First-principles data

## Ga2Mg2Se5 (#164), same cell size and shape as Mg2Al2Se5
HSE06+D3(BJ) results
calculated band gap: 1.5 eV

## chalcopyrite ZnSnAs2 (I-42d), +0.5% biaxial strain in the (001) plane
PET-MAD-S 1.6 (machine-learned potential) results
cell volume per atom: 25 Å3/atom
measured: unstrained ZnSnAs2 (I-42d): volume 25.04 Å³/atom (diffraction)

## Zr3Au2In (P4/mmm)
DFT (LDA) results
DOS near E_F (about ±0.2 eV): 0.832 states/eV per atom

## AlB2-type zirconium boride (#191)
rev-vdW-DF2 results
lowest optical phonon frequency at Γ (imaginary shown as negative): 451.9 1/cm

## CsGeI6Sb (#149), same cell size and shape as TlGeSbI6
DFT-HSE06 results
calculated lowest direct band-gap energy E_dir: 2.819 eV

## MgPb2Se3 (#164)
PET-OMAD-S (machine-learned potential) results
cell volume per atom: 26 Å3/atom

## TiTa3V2N6 (R32)
r2SCAN+SOC results
formation energy: -1.3 eV atom⁻¹

## Ga4PAsSb2 (Pmm2)
DFT (LDA) results
remark: doubtful: the gap is so narrow that the bands may be inverted
effective mass of electrons: 0.02 m_e

## Al5PAs3Sb (R3m)
DFT-HSE06 results
calculated band gap: 1.0 eV

## ScGaTe3 (Cmc21)
HSE06+D3(BJ) results
formation energy: -0.9 eV atom⁻¹

## Au4Fr4SSe3 (#44)
DFT-r2SCAN results
effective mass of electrons: 0.36 m_e

## Co2LiSi (#225)
MS1 results
DOS near E_F (about ±0.2 eV): 0.319 states/eV per atom
⟨v_F⟩: 6.419 10⁵ m/s